In3Ga3WO12 [R3], -2% biaxial strain in the (0001) plane by PBE -> computed energy band gap 2.0 eV
K2NiF4-type Sr₂SnO₄ [#139] by PBE -> computed energy band gap 2.2 eV; vs experiment: Sr2SnO4 (Cmce): optical gap 4.6 eV (roughly, at an unstated temperature, by optical absorption)
Ga2Al3P2As3 [R3m], +3% uniaxial strain along [1-100], other dimensions held by LDA -> computed energy band gap 0.8 eV
CoCuGa₃ [#156] by PBE -> ρ_calc 7.549 g/cm3, nearest-neighbor distance averaged over all atoms 2.445 angstrom, unit-cell parameter a 4.123 angstrom, cell length c 4.955 angstrom, average distance from the Ga site to the atoms in its nearest-neighbour shell 2.735 angstrom